DFT results

[PET-OMAD-S (machine-learned potential)] Ge3Si3N8 (Cc), -0.5% biaxial strain in the (100) plane: volume per atom = 11.4 Å^3/atom
[MACE-MPA-0 (machine-learned potential)] SnGe4Si (P3m1): volume per atom = 24.7 Å^3/atom
[DFT-PBE] Cd₃Zn₂S₃Se₂ (Cm): volume per atom = 25.2 Å^3/atom
[DFT-PBEsol] ScInO₃ (R3̄): volume per atom = 12.2 Å^3/atom
[MACE-MPA-0 (machine-learned potential)] AlBNP (P3m1): volume per atom = 11.7 Å^3/atom
[PBE+D3(BJ)] SC16 GaAs: volume per atom = 21.0 Å^3/atom [experiment: GaAs (F-43m): volume = 22.59 Å³/atom (diffraction)]
[MACE-MPA-0 (machine-learned potential)] Hf₃Zr₄Sn (Pmm2): volume per atom = 22.7 Å^3/atom
[DFT-PBE] HfZrGe₂O₈ (I4̄), uniaxial [110] strain of -0.5%: volume per atom = 10.6 Å^3/atom
[PET-OMat-S (machine-learned potential)] Li₃As (Fm3̄m): volume per atom = 14.3 Å^3/atom [experiment: Li3As (P63/mmc): volume = 16.27 Å³/atom (diffraction)]
[RPBE] LiGaAsCl (I2₁2₁2₁), external pressure of 6 GPa: volume per atom = 20.9 Å^3/atom
[DFT-PBEsol] Ru (Im-3m): volume per atom = 13.7 Å^3/atom [experiment: Ru (P63/mmc): volume = 13.55 Å³/atom (diffraction)]
[PET-OMat-S (machine-learned potential)] AgAu₇ (Fm3̄m): volume per atom = 17.9 Å^3/atom